| Formula | Symmetry | Case | observed | Theory | Remark | Result |
|---|---|---|---|---|---|---|
| orthorhombic NbScO₄ | Pnc2 | molybdenum substituting for niobium, 1-in-4 replacement | NbScO4 (P2/c): optical gap = 4.8 eV (from a fit with excitons, not a Tauc plot, at room temperature, by diffuse reflectance, on a powder) | r2SCAN meta-GGA | - | calculated maximum bandgap in the neighbourhood of the Fermi energy 2.190 eV; calculated energy of the lowest unoccupied state relative to the highest occupied state 0.654 eV |
| cubic Ga₄Fe₄Y₃ (0 0 1) | I4̄3m | 3.6 Å thick | - | HSE06 hybrid DFT | - | calculated bandgap energy 0.0 eV |
| hexagonal Li₂Ba₂SbBi (112̄0) | P6̄m2 | 12.3 Å thick | - | DFT (PBEsol) | - | EA 2.8 eV |
| monoclinic Mo₇W₅ | P2/m | neutral tungsten-site vacancy (site 3 of 4), W-rich environment, 24 atoms per supercell | - | r2SCAN meta-GGA | - | ΔE_f 3.4 eV |
| WO2F2 | - | sheet | - | DFT (PBEsol) | - | lattice parameter a 3.799 Å; mean nearest-neighbour (NN) spacing 1.924 Å; vertical height h between the lowest and highest atoms 3.533 Å; average distance from W to its 2 nearest neighbors 1.766 Å |
| tetragonal Ta₄HfC₅ | I4/m | - | - | PET-OMat-S (machine-learned potential) | - | lowest zone-center optical phonon frequency (negative if imaginary) 103.3 1/cm |
| rhombohedral Fe₃Mg₂P | R3̄m | neutral magnesium antisite on the iron site, 24-atom supercell | - | HSE06 hybrid DFT | not the ground state | largest local magnetic moment (spin contribution) 2.829 Bohr magnetons |
| Mo4Ni3 | Cmmm | Cr substituting for Mo (15-fold site), 1 in 16 | - | DFT (PBEsol) | - | ΔE_sub 0.6 eV |